Simulation summary

Crystal, Space group, System, Theory, Result, experiment
ordered CuIn0.5Al0.5Se2, #82, -, r2SCAN, "lattice thermal conductivity along the most conductive direction at 300 K (BTE, r2SCAN) 5.23 W m-1 K-1", -
MgVF5, #15, -, r2SCAN, V/N 12.2 Å³/atom, -
K3TbF6, #14, -, r2SCAN, compression modulus 34 GPa, -
Pr2Ni3Ge5(121) slab, #72, NSP calculation, r2SCAN, work function φ 3.07 eV, -
tetragonal thallium indium diselenide, #140, -, phonons at Γ and the response to a field (r2SCAN+rVV10), low-frequency dielectric constant used as input to AMSET 29.1; effective polar optical phonon energy ħω_po 12 meV, -
ordered In0.25Ga0.75N, #215, -, "MPB, on r2SCAN with the gap of HSE06", min. pitch of two adjacent waveguides operating at 1550 nm 1803 nm, -
SrLaMnTaO6, #7, -, r2SCAN+U, compression modulus 149 GPa, -
Sb2Se, #164, -, r2SCAN+D4, V/N 29.2 Å³/atom, -
Hf2Sb3Te(110) slab, #58, -, r2SCAN+rVV10, work function φ 4.75 eV, -
Zn3WN4, #31, -, DD-r2SCANH with spin-orbit coupling, calculated electronic band gap 4.16 eV, "band gap 4.0 eV (powder, diffuse reflectance)"
CaAs2O6, P-31m, -, an optimally tuned hybrid (PBE-based), optimally tuned short-range exact-exchange fraction 27.0 %; spread of the Wannier function used for tuning 0.86 Å², -
pyrochlore Er2V2O7(110) slab, -, -, r2SCAN, specific surface energy 1.21 J/m², -
NbTe5, #63, -, r2SCAN+D4, V/N 32.7 Å³/atom, -
Rb3TeSe2(11-21) slab, #189, -, r2SCAN+rVV10, specific surface energy 0.31 J/m², -
Ca2Zn7Ga(111) slab, #115, -, r2SCAN, work function φ 3.78 eV, -
orthorhombic indium vanadate, -, "wavelength: 190, thickness: 2000, diameter: 50, bias: 3, gap: HSE06, bands: semilocal", "HSE06, with r2SCAN's spin-orbit correction", calculated photodiode band gap 4.71 eV, -